DFT results

GGA-PBE run on KNi2In9 in P6/mmm finished: volume per atom = 25.1 Å³ per atom [experiment: volume 23.64 Å³/atom (293 K, diffraction)]
PET-OMat-S (machine-learned potential) run on ordered In0.5Ga0.5As in P3m1 finished: volume per atom = 26.8 Å³ per atom
MEAM (force field) run on hcp Pt in P63/mmc finished: volume per atom = 15.0 Å³ per atom [experiment: Pt (Fm-3m): volume 15.08 Å³/atom (diffraction)]
PET-OMat-S (machine-learned potential) run on HfTiGe2Si2 in F222 finished: volume per atom = 16.2 Å³ per atom
WC run on rocksalt tin arsenide finished: volume per atom = 24.0 Å³ per atom
GGA-PBEsol run on Mn8Ru4SiGe3 in P-43m (remark: doubtful) finished: volume per atom = 12.2 Å³ per atom
MACE-MPA-0+D3(BJ) (machine-learned potential) run on ilmenite-type zinc metastannate in R-3 finished: volume per atom = 11.7 Å³ per atom
GGA-PBEsol run on Th2CoAu3 in P-6m2 finished: volume per atom = 21.2 Å³ per atom
GGA-PBEsol run on CaYAsS in P4/mmm finished: volume per atom = 23.1 Å³ per atom
GGA-PBEsol run on MgBe2N2 in P-3m1 finished: volume per atom = 7.6 Å³ per atom [experiment: volume 7.70 Å³/atom (diffraction)]
GGA-PBE run on FeNiSi4 in R-3m finished: volume per atom = 13.2 Å³ per atom
PET-MAD-S 1.6 (machine-learned potential) run on ZrNbC2 in R-3m finished: volume per atom = 12.0 Å³ per atom